Simulation summary

Formula & Symmetry & System & Functional & Remark & Result & observed \\
\hline
HfSn3Te2S6 & - & two-dimensional crystal & optB88-vdW & - & N(E) within ~0.4 eV of E_F 0.164 states/eV per atom & - \\
WMoS4 & R3m, #160 & neutral W_Mo defect, 24-atom supercell, referenced to the pure elements & LDA & doubtful: it includes the strain energy of another functional's geometry & defect formation enthalpy ΔH_f 0.18 eV & - \\
NiAgIn3(11-20) surface & P3m1, #156 & film thickness 4.6 Å & GGA-PBE & doubtful & N(E) within ~0.2 eV of E_F 0.591 states/eV per atom & - \\
WRuIr2O8 & Cmmm, #65 & neutral V_Ir defect, periodic cell with 24 atoms & LDA & - & N(E) within ~0.4 eV of E_F 0.381 states/eV per atom & - \\
CsH2PO4 & P21/m & - & r²SCAN & - & calculated E_g 5.98 eV & - \\
anti-CdI2-type Ta2C & - & - & MACE-MPA-0 (machine-learned potential) & - & atomic volume 13.8 Å^3/atom & volume 13.77 Å³/atom (293 K, diffraction) \\
Sb4Se3Te3 & P2/m, #10 & two-dimensional crystal, 2-layer stack & LDA & doubtful: the gap is so narrow that the bands may be inverted & average electron effective mass 0.10 m_e & - \\
Cd2HfSiO6 & Cm, #8 & - & revPBE & - & calculated E_g 1.84 eV & - \\
Hf3ZrO8 & Amm2 & Sc substituting for Hf (site 1 of 2), 1 in 6 & GGA-PBEsol & doubtful: it includes the strain energy of another functional's geometry & substitution energy 2.96 eV & - \\
W4Ag(110) surface & I4/mmm, #139 & film thickness 6.8 Å & GGA-PBEsol & - & vacuum work function 5.04 eV & - \\
TiMoS4 & P-6m2, #187 & Sc_Mo defect, 1/4 substitution & rev-vdW-DF2 & - & lattice constant a 3.307 Å; lattice parameter c 11.88 Å; ⟨d⟩ from the doped site to its 6 NNs 2.521 Å; lattice volume change on a per-atom basis 2.137 % & - \\
TiO2(001) surface & Pnma, #62 & film thickness 9.0 Å & MACE-MPA-0 (machine-learned potential) & doubtful & surface energy 0.84 J m-2 & TiO2 (rutile, P42/mnm): mean surface energy 2.2 J/m² (surface enthalpy) \\